First-principles data

As measured, MoSe2 (P63/mmc) has an electronic permittivity of 17.1 (2H, in the basal plane, infrared reflectivity). HSE06+D3 gives molybdenum diselenide (P63/mmc) an ion-clamped dielectric constant of 13.32, a lowest optical phonon frequency at Γ of 36 1/cm and a highest zone-centre vibrational frequency including the LO shift of 378 1/cm. In experiments on CuDy3GeSe7 (P63), the volume is 22.87 Å³/atom (153 K, diffraction). r²SCAN predicts that CuDy3GeSe7 (P63) has a cell volume per atom of 23 Å3/atom.